| Crystal | Space group | measured | Method | Result |
|---|---|---|---|---|
| beryllium phosphorus nitride | I-4 | - | HSE06 | theoretical smallest direct gap 5.15 eV |
| HoNiPb5 | Pmma | - | r2SCAN | E<sub>form</sub> -0.06 eV/atom |
| LuRu | Pm-3m | - | r2SCAN | net spin moment 0.00 μB per atom |
| Fe<sub>2</sub>AlSb | P2<sub>1</sub> | - | r2SCAN+rVV10 | largest site-resolved magnetic moment 2.32 μ_B; J<sub>s</sub> 0.00 T; Fermi-level spin polarization magnitude 0.00 %; energy of the lowest non-ferromagnetic order relative to the ferromagnetic state -36 meV per magnetic atom |
| Ti<sub>8</sub>C<sub>3</sub>N | P6<sub>3</sub>mc | - | r2SCAN | density 4.62 g/cm^3; energy above the convex hull of competing phases 39 meV/atom; crystal binding energy relative to isolated atoms 6.32 eV/atom; DOS at E<sub>F</sub> 0.58 per eV per atom |
| KBaLaTi<sub>2</sub>ReO<sub>9</sub> | Cm | - | r2SCAN+U | cell volume per atom 12.8 Å³/atom |
| In<sub>2</sub>N | P3m1 | - | r2SCAN | E<sub>form</sub> 0.00 eV/atom |
| BaMn<sub>2</sub>N<sub>2</sub> | I4/mmm | - | r2SCAN | cell volume per atom 14.6 Å³/atom |
| BaRu<sub>2</sub>O<sub>5</sub> | R3m | - | r2SCAN | cell volume per atom 12.7 Å³/atom |
| Hf<sub>3</sub>Fe<sub>6</sub>H<sub>8</sub> | I4<sub>1</sub>/a | - | r2SCAN | bulk modulus B 149 GPa |
| MoNSeO<sub>7</sub> | P2<sub>1</sub> | - | r2SCAN+rVV10 | density 3.18 g/cm^3; energy above the convex hull of competing phases 115 meV/atom; crystal binding energy relative to isolated atoms 4.36 eV/atom |
| colquiriite lithium calcium aluminum fluoride | - | volume 11.63 Å³/atom (diffraction) | r2SCAN+rVV10 | cell volume per atom 11.4 Å³/atom |